DFT results

r²SCAN predicts that HfIrGe [P-62m] has a density of 14.99 g/cm³, an energy above competing phases of 9 meV/atom, a cohesive energy of 6.67 eV/atom and a states at Fermi level of 0.52 per eV per atom.
HSE06+D3 predicts that LiSbTe2 [R-3m] has a static dielectric constant of 177.0.
r²SCAN gives Zr(SeO3)F2 [Pnma] a volume of 14.2 Å³ per atom.
r²SCAN+rVV10 with independent particles and HSE06's gap predicts that K2S3 [Cmc21] has an electronic permittivity by independent particles of 4.05, a spread of the onset of absorption between polarisations of 0.40 eV, a limiting solar efficiency of a film 500 nm thick of 11.2 % and an absorption coefficient at 589 nm of 0.00 per μm.
r²SCAN+rVV10 predicts that HfS2 [R-3m] has a formation energy of -1.80 eV per atom.
r²SCAN+D4, averaged at 300 K predicts that CuHgSBr [Pmma] has a mean hole mass of 1.13 mₑ.
RPBE against the same structure predicts that CoP2 [Pnnm] (compare: structure) has an energy in RPBE above the lower structure in its try's report of 34 meV per atom.
PBEsol with Hubbard-I f levels gives PrRh3B2 [P6/mmm] a calculated gap in the Hubbard-I limit, where it is zero or a 4f level sets it of 0.0 eV.
r²SCAN gives Sc2B2O5F2 [Cmmm] a volume of 12.1 Å³ per atom.
When InTe (I4/mcm) is measured, the formation enthalpy is -71.2 kJ/mol (298.15 K, direct synthesis in a calorimetric bomb). GGA-PBE gives InTe [R-3m] a formation energy of -0.19 eV per atom.
HSE06+D3 predicts that YCuTe2 [P2/m] has a calculated least direct gap of 1.08 eV, a density of 6.43 g/cm³ and an energy above competing phases of 25 meV/atom.
r²SCAN+rVV10 predicts that InGaS2 [P-1] has a lowest optical vibration at Γ of 58 cm⁻¹ and a highest vibration at Γ, with the longitudinal shift of 343 cm⁻¹.
r²SCAN+rVV10 predicts that Cs2AgSbCl6 double perovskite [Fm-3m] has an electron effective mass of 0.37 electron masses.
r²SCAN gives Cs2BaF4 [Cmmm] a formation energy of -3.34 eV per atom.
GGA-PBEsol gives Na7As3H2 [I4/mmm] a volume of 21.9 Å³ per atom.
Experimentally, PdTe (P63/mmc) has a cohesive energy of 626 kJ/mol (heats of formation). Experimentally, PdTe (kotulskite, nickeline type, P63/mmc) has a density of 9.18 g/cm³. r²SCAN predicts that PdTe [P4/nmm] has a density of 8.41 g/cm³, an energy above competing phases of 141 meV/atom, a cohesive energy of 3.42 eV/atom and a states at Fermi level of 0.57 per eV per atom.